PBEsol+D3 predicts that BaAu3Si (R3m, No. 160) has a density of states within about 0.2 eV of the Fermi level of 0.306 states/eV per atom.
GGA-PBEsol predicts that double perovskite Sr2AlNbO6 (+1% equibiaxial strain in (110)) has a static dielectric constant of 30.6. In the lab, unstrained Sr2AlNbO6 (Fm-3m) shows a static permittivity of 25 (ceramic, microwave frequency).
GGA-PBEsol gives Mg5HgO6 (P-3m1, No. 164) (remark: doubtful: the cell is unstable against strain in DFT) an elastic constant C11 of 279.4 GPa, an elastic constant C12 of 85.16 GPa, an elastic constant C13 of 79.86 GPa, an elastic constant C33 of 316.9 GPa and an elastic constant C44 of -1462 GPa.
GGA-PBEsol predicts that Ca3AuSn2 (P4/mmm, No. 123) has a formation energy of -0.71 eV per atom.
GGA-PBEsol predicts that MoPt2-type WPt2 (+1% equibiaxial strain in (001)) has a computed band gap of 0.00 eV.
GGA-PBEsol predicts that ZrTaB4 (Immm, No. 71) has a density of states within about 0.2 eV of the Fermi level of 0.225 states/eV per atom, a shear modulus (Hill average) of 234.9 GPa, a Young's modulus (Hill average) of 552.5 GPa, a Drude plasma energy (mean over directions) of 7.181 eV, a resistivity times mean free path, ρλ (mean over directions) of 9.001 10⁻¹⁶ Ω m² and a Poisson's ratio (Hill average) of 0.176.
DFT-LDA predicts that CoRh2Zn (Cmmm) (on the lattice of IrRh2Zn) has a net magnetic moment of 0.37 μB per atom.
Stillinger-Weber (force field) predicts that Cd3HgS2Te2 (R3m) has a bulk modulus of 48 GPa.
WC predicts that CoNi2Cu (P4/mmm) (on the lattice of CoPt2Cu) has a net magnetic moment of 0.78 μB per atom.
DFT-LDA gives BaSrPt2Ni2 (Imm2, No. 44) (remark: doubtful: it includes the strain energy of another functional's geometry) an energy of mixing from SrPtNi and BaPtNi in the Imma structure of 13.13 meV/atom.
rev-vdW-DF2 gives AuSeH (P-1) (remark: doubtful: the gap is so narrow that the bands may be crossed or inverted) a computed band gap of 0.06 eV.
MACE-MPA-0+D3(BJ) (machine-learned potential) predicts that antiperovskite Sr3SnO (-0.8% uniaxial strain parallel to [001]) (remark: without LO-TO splitting) has a highest zone-center phonon frequency of 247 cm⁻¹.
r2SCAN-L gives Ca2RuRhGe2 (P-4m2, No. 115) a density of states within about 0.2 eV of the Fermi level of 0.489 states/eV per atom.
GGA-PBEsol gives TiCuPt (P63/mmc, No. 194) (remark: doubtful: the cell is unstable against strain in DFT) an elastic constant C11 of 198.6 GPa, an elastic constant C12 of 247.8 GPa, an elastic constant C13 of 126.5 GPa, an elastic constant C33 of 283.4 GPa and an elastic constant C44 of 24.74 GPa.
PET-OMat-S (machine-learned potential) predicts that HfTaNb (I4mm) has a bulk modulus of 132 GPa.
LAK gives CsKSb2SSe3 (P1, No. 1) a formation energy of -0.81 eV per atom.
HSE06+D3 gives H2As2ZrO6 (P-3, No. 147) a computed band gap of 6.39 eV.
r²SCAN gives Sr3CdS4 (Pm-3m, No. 221) a computed band gap of 0.42 eV.
r²SCAN predicts that NaAgTiF6 (P312, No. 149) (remark: doubtful: two programs disagree under PBEsol) has a lattice constant c of 4.674 Å.
PET-MAD-S 1.6 (machine-learned potential) predicts that CaCuSi3 (I4mm, No. 107) has a formation energy of -0.25 eV per atom.
r2SCAN+rVV10 gives MgZnSi2P4 (Cm, No. 8) a formation energy of -0.38 eV per atom.
PET-OMat-S (machine-learned potential) gives D019 MoIr3 (remark: without LO-TO splitting) a highest zone-center phonon frequency of 219 cm⁻¹.
GGA-PBEsol predicts that fluorite-type PtAl2 (sheared by +1.12% between the [001] and [110] axes) has a density of states within about 0.2 eV of the Fermi level of 0.394 states/eV per atom, a mean Fermi velocity of 9.911 10⁵ m/s, an energy relative to the unstrained cell of 0.354 meV/atom and a shear stress of 0.575 GPa.
HSE gives Pb3Mg3Se5Te (P3m1, No. 156) a mean electron effective mass of 0.60 electron masses.
MACE-MPA-0+D3(BJ) (machine-learned potential) predicts that C2HgN2S2 (P21/c) (remark: without LO-TO splitting) has a highest zone-center phonon frequency of 2167 cm⁻¹. Measurements on C2HgN2S2 (C2/m) find a highest zone-centre phonon of 2112 cm⁻¹ (Raman spectroscopy).
GGA-PBEsol gives Hg4SSeTe2 (I-42m, No. 121) (-1.2% uniaxial strain parallel to [110]) a lowest optical phonon at the zone centre (negative if imaginary) of 16.79 cm⁻¹.
PBEsol+SOC gives PdSnTe (F-43m, No. 216) a density of states within about 0.2 eV of the Fermi level of 0.226 states/eV per atom and a mean Fermi velocity of 4.179 10⁵ m/s.
HSE gives Al4NPAs2 (P-42m, No. 111) a lattice constant a of 5.276 Å, a lattice constant c of 5.283 Å, a density of 3.418 g/cm³, a mean distance to the nearest neighbour of 2.150 Å, a shortest distance from N to its first shell of neighbours of 2.003 Å and a longest distance from N to its first shell of neighbours of 2.003 Å.
HSE predicts that HfV2Rh9 (P-3m1, No. 164) has a formation energy of -0.63 eV per atom.
PET-OMat-S (machine-learned potential) predicts that Hg4SSe2Te (R3m, No. 160) has a volume of 31.3 Å³ per atom.
r²SCAN predicts that Sc4In3N7 (R3m) (-1.5% uniaxial strain along [0001]) has an energy relative to the unstrained cell of 3.010 meV/atom and a uniaxial stress, positive in tension of -5.381 GPa.
HSE gives Cs2Na3LiSbAs (Pm, No. 6) a mean distance from the Sb site to its 6 nearest neighbours of 3.097 Å.